DFT results

monoclinic K2CO3 (P2_1/m)
functional: DFT-PBEsol
theoretical band gap Eg: 3.50 eV

trigonal Cd2Hg4S5Se (P3m1)
functional: DFT-HSE06
theoretical band gap Eg: 0.71 eV

tetragonal Mn4Co5 (I4/mmm), ε_[100] = +3.6%, uniaxial
functional: optPBE-vdW
theoretical band gap Eg: 0.00 eV

rhombohedral Co4Ag3In3Sn2 (R3m)
functional: DFT-PBEsol
remark: not the ground state
theoretical band gap Eg: 0.00 eV

cubic MgCa (Pm-3m)
functional: HSE12+SOC
theoretical band gap Eg: 0.00 eV

trigonal Zr3TiSb2As2 (P3m1), ordered, space group P3m1, 20% unlike pairs
functional: DFT-r2SCAN
theoretical band gap Eg: 0.00 eV

tetragonal Sr2HgSn (P4/mmm), ordered, space group P4/mmm, 67% unlike pairs
functional: DFT (LDA)
theoretical band gap Eg: 0.00 eV

tetragonal CaAgO2 (P4/mmm)
functional: DFT-r2SCAN
theoretical band gap Eg: 0.00 eV

orthorhombic PdGe2 (Cmce), ε_[001] = +3%, uniaxial
functional: DFT-r2SCAN
theoretical band gap Eg: 0.00 eV

cubic BaSrAgBi (F-43m), -1% biaxial strain parallel to (111)
functional: AM05
theoretical band gap Eg: 0.00 eV

vacancy-ordered double perovskite Cs2SnCl6 (Fm-3m)
functional: HSE06@PBE
theoretical band gap Eg: 4.03 eV
expt.: optical gap = 4.39 eV (powder, UV-vis absorption edge)

orthorhombic Na2UO4 (Cmmm)
functional: revPBE0
theoretical band gap Eg: 4.87 eV

orthorhombic Nb3VO8 (Pmmm), ε_[100] = -1.6%, uniaxial
functional: DFT-r2SCAN
theoretical band gap Eg: 0.00 eV

cubic Mn4C (Pm-3m)
functional: DFT-HSE06
theoretical band gap Eg: 0.00 eV

monoclinic MnBPb (P2_1/m)
functional: PBEsol+SOC
theoretical band gap Eg: 0.00 eV

tetragonal FePt2Ga (I4/mmm)
functional: WC
theoretical band gap Eg: 0.00 eV

In4BiS3 (I4/mmm), at 1.5 GPa
functional: r2SCAN+D3(BJ)-ATM+SOC
theoretical band gap Eg: 0.00 eV

orthorhombic PtPd2Al (Fmmm), ε_[100] = +2%, uniaxial
functional: r2SCAN-L
theoretical band gap Eg: 0.00 eV

SnTaSTe3 (P3m1)
functional: DFT (LDA)
theoretical band gap Eg: 0.00 eV

monoclinic Pb6SSeTe4 (Cm)
functional: DFT-HSE06
theoretical band gap Eg: 1.02 eV

monoclinic YI3O9 (P2_1/c)
functional: DFT-HSE06
remark: doubtful: the cell isn't fully relaxed
theoretical band gap Eg: 5.40 eV

C10H8 (P21/c), at 1.5 GPa
functional: HSE06+D3(BJ)
remark: doubtful: the cell isn't fully relaxed
theoretical band gap Eg: 3.76 eV
expt.: C10H8 (P21/c) at ambient pressure: optical gap = 3.9 eV (lowest singlet exciton)

LiCo2SbSe4 (I-42m), -1.5% biaxial strain in the (001) plane
functional: DFT-r2SCAN
theoretical band gap Eg: 0.00 eV

orthorhombic TaCoSe5 (Cmcm), +2.25% [100] uniaxial strain, lateral dimensions fixed
functional: DFT-HSE06
theoretical band gap Eg: 0.00 eV

rhombohedral Zr2GaB (R-3m), -0.5% biaxial strain parallel to (11-20)
functional: DFT-HSE06
theoretical band gap Eg: 0.00 eV

trigonal W4SeTe7 (P3m1)
functional: rSCAN
theoretical band gap Eg: 0.59 eV

monoclinic AlGa3Sn4S4 (Pm), pressure: 4.5 GPa
functional: DFT-HSE06
theoretical band gap Eg: 0.00 eV

rhombohedral CdZn5Ga4 (R-3m)
functional: HSE12s
theoretical band gap Eg: 0.00 eV

tetragonal Ag2InAsTe4 (I-4)
functional: DFT-r2SCAN
theoretical band gap Eg: 0.71 eV

cubic Au7Co (Fm-3m), same cell size and shape as Ir7Co
functional: DFT-HSE06
theoretical band gap Eg: 0.00 eV

tetragonal Rh3IrAl4 (P4/mmm), +2% biaxial strain parallel to (110), zero out-of-plane strain
functional: DFT-HSE06
theoretical band gap Eg: 0.00 eV

monoclinic Cr5NiSe8 (P2/m)
functional: DFT-PBEsol
remark: doubtful
theoretical band gap Eg: 0.00 eV